Compound	Space group	Case	Functional	Remark	Result	lab value
monoclinic Tl₂Hg₃Te₄	#15	-	HSE06+D3	-	enthalpy of formation -0.24 eV per atom	-
Sr(NO3)2	Pa-3	-	revTPSS	-	calculated band-gap energy 4.07 eV	-
CoTiO3	R-3	-	PBE+U	-	static εr 24.3	static permittivity = 18.96 (powder, 0 K, capacitance at 1 kHz)
M'-yttrium orthotantalate	-	-	DFT-PBEsol	-	enthalpy of formation -3.34 eV per atom	formation enthalpy = -2067 kJ/mol (M' monoclinic, powder, 298 K, oxide melt solution calorimetry with literature oxide enthalpies)
orthorhombic Cs₂HgCl₄ (caesium tetrachloromercurate)	#62	-	r²SCAN0	-	calculated band-gap energy 5.39 eV	-
monoclinic Eu₂W₃O₁₂ (europium(III) tungstate)	#15	-	DFT-PBEsol	-	average volume per atom 13.9 A^3/atom	volume = 13.89 Å³/atom (diffraction)
D023 zirconium trialuminide	#139	-	SCAN	-	average volume per atom 17.2 A^3/atom	volume = 17.28 Å³/atom (diffraction)
α-SnSe	Pnma	-	AM05	-	enthalpy of formation -0.43 eV per atom	formation enthalpy = -21.5 kcal/mol, or -0.466 eV/atom (298 K)
cubic CeSn₃	#221	-	rVV10	-	modulus of elasticity in shear (isotropic) 28.3 GPa; E_iso 72.4 GPa; effective isotropic Poisson ratio 0.281; C11 79.3 GPa; C12 42.9 GPa; C13 42.9 GPa	Young's modulus = 69 GPa (nanoindentation), C11 = 81 GPa
tetragonal InPS₄	#82	geometry: r2SCAN	B3LYP	-	calculated min. direct gap 3.91 eV	band gap = 3.44 eV
CrOCl	Pmmn	-	RPBE	it relaxed far from the starting structure	enthalpy of formation -1.52 eV per atom	formation enthalpy = -139 kcal/mol
NbAu2	P6/mmm	-	revPBE+D3	-	average volume per atom 16.6 A^3/atom	volume = 16.69 Å³/atom (diffraction)
cubic boron monophosphide	-	-	PBE+D3	-	modulus of elasticity in shear (isotropic) 168 GPa; E_iso 380 GPa; effective isotropic Poisson ratio 0.128; C11 351 GPa; C12 79.7 GPa; C13 79.7 GPa	shear modulus = 136 GPa, Young's modulus = 324 GPa, Poisson's ratio = 0.15 (polycrystal, derived from nanoindentation modulus and X-ray bulk modulus), C11 = 315 GPa (cubic, single crystal, 298 K), C12 = 83 GPa (single crystal, picosecond interferometry at room temperature)
brucite MDH	#164	-	BEEF-vdW	-	average volume per atom 9.2 A^3/atom	volume = 8.20 Å³/atom (diffraction)
zircon-type holmium(III) phosphate	-	-	revPBE	-	average volume per atom 12.4 A^3/atom	volume = 11.86 Å³/atom (diffraction)
zincblende cadmium monosulfide	-	-	LAK	-	C33 72.1 GPa; C44 27.4 GPa; C66 27.4 GPa	-